Simulation summary

Task: estimate the LDA result for wurtzite CdSe (space group P63mc).
Answer: high-frequency dielectric constant ε_∞ 8.19
Experimentally, CdSe (P63mc) has an electronic permittivity of 6.1.

Q: What does revPBE+D3 give for orthorhombic samarium orthoaluminate (space group Pnma, No. 62)?
A: The high-frequency dielectric constant ε_∞ is 4.36.

Task: estimate the r²SCAN+U+rVV10 with independent particles and r²SCAN+U+rVV10's gap result for CdCl2-type cobalt dichloride (at the r2SCAN+U+rVV10 geometry).
Answer: high-frequency dielectric constant ε_∞ 3.83

Task: estimate the RPBE result for GdScO3 (space group Pnma).
Answer: high-frequency dielectric constant ε_∞ 4.94

Q: What does r2SCAN give for cubic potassium tantalum oxide (space group Pm-3m, No. 221) (based on the r²SCAN-rVV10 crystal structure)?
A: The high-frequency dielectric constant ε_∞ is 4.90.
Experiment gives it an electronic permittivity of 4.592.

Q: What does PBE+D3 give for antiferroelectric orthorhombic lead hafnium oxide?
A: The high-frequency dielectric constant ε_∞ is 6.08.

Task: estimate the PBE result for monoclinic dibismuth trimolybdenum dodecaoxide (space group P2_1/c, No. 14) (remark: it relaxed far from the starting structure).
Answer: high-frequency dielectric constant ε_∞ 5.06

Task: estimate the r2SCAN result for rock-salt silver(I) chloride (space group Fm-3m, No. 225).
Answer: high-frequency dielectric constant ε_∞ 4.52
Experiment gives it an electronic permittivity of 3.97 (low temperature).

Task: estimate the BLYP result for cubic spinel zinc gallium oxide.
Answer: high-frequency dielectric constant ε_∞ 4.30
As measured, it has an electronic permittivity of 3.78 (single crystal, infrared ellipsometry).

Task: estimate the BLYP result for livingstonite HgSb4S8 (remark: it relaxed far from the starting structure).
Answer: high-frequency dielectric constant ε_∞ 5.28
Experiment gives it an electronic permittivity of 7 (livingstonite, 295 K).

Q: What does RPBE give for Ba9SrTi10O30 (space group P4)?
A: The high-frequency dielectric constant ε_∞ is 5.38.

Q: What does revPBE give for NaCl-type sodium iodide?
A: The high-frequency dielectric constant ε_∞ is 3.14.
In the lab, it shows an electronic permittivity of 2.93.

Q: What does PBE0 give for NaClO3 (space group P213)?
A: The high-frequency dielectric constant ε_∞ is 2.20.
Experimentally, it has an electronic permittivity of 2.26 (square of refractive index, labelled sodium D line).

Q: What does PBE+D3 give for hexagonal barium manganese trioxide (space group P6_3mc, No. 186)?
A: The high-frequency dielectric constant ε_∞ is 5.80.

Q: What does PBEsol give for celestine (strontium sulphate) (geometry optimized with r2SCAN) (remark: on the structure from r²SCAN)?
A: The high-frequency dielectric constant ε_∞ is 2.83.

Task: estimate the PBE result for cubic aluminium antimonide (space group F-43m, No. 216).
Answer: high-frequency dielectric constant ε_∞ 12.0
When it is measured, the electronic permittivity is 10.2 (cubic).